At the r²SCAN+rVV10 level, CsBe$_{4}$As$_{3}$ (P4/mmm) shows an atomic volume of 18.6 Å^3/atom.
According to r2SCAN, LuFe$_{2}$Ga$_{2}$ (I4/mmm) has an atomic volume of 16.1 Å^3/atom.
At the r2SCAN level, InAg4Sm (#186) shows an atomic volume of 20.4 Å^3/atom.
According to r2SCAN, Ca$_{2}$LaAl$_{3}$Si$_{3}$ (P$\bar{6}$2m) has an atomic volume of 22.6 Å^3/atom.
When Cu2S (P43212) is measured, the volume is 15.02 Å³/atom (diffraction). According to r2SCAN, Cu$_{2}$S (C2/c) has an atomic volume of 16.2 Å^3/atom.
In the lab, RuTe2 (Pa-3) shows a volume of 21.75 Å³/atom (diffraction). At the r²SCAN+rVV10 level, pyrite-type RuTe$_{2}$ shows an atomic volume of 22.0 Å^3/atom.
At the r2SCAN level, Y$_{2}$PtTl (P4/mmm) shows an atomic volume of 24.8 Å^3/atom.
According to HSE06, K$_{2}$AlH$_{5}$ (P4/mmm) has an atomic volume of 15.5 Å^3/atom.
At the r²SCAN+rVV10 level, AuZn$_{2}$AlPo$_{4}$ (I$\bar{4}$) shows an atomic volume of 32.0 Å^3/atom.
According to r2SCAN, Li11BiO8 (Cm) (no spin) has an atomic volume of 9.0 Å^3/atom.
At the r²SCAN+rVV10 level, Sr(OH)F·H$_{2}$O (Pmc2$_{1}$) shows an atomic volume of 9.8 Å^3/atom.
At the r²SCAN+U+rVV10 level, KMnMoCl$_{6}$ (Pmc2$_{1}$) shows an atomic volume of 27.6 Å^3/atom.
At the r2SCAN level, CsLaAl$_{4}$Si$_{4}$ (P$\bar{3}$m1) shows an atomic volume of 24.4 Å^3/atom.
At the r2SCAN level, Li3Fe2MoO6 (C2/m) shows an atomic volume of 9.2 Å^3/atom.
According to r2SCAN, CaYb2Mg3Si3 (Amm2) has an atomic volume of 21.9 Å^3/atom.
According to r2SCAN, Cs$_{2}$KCoI$_{6}$ (Fm$\bar{3}$m) has an atomic volume of 42.8 Å^3/atom.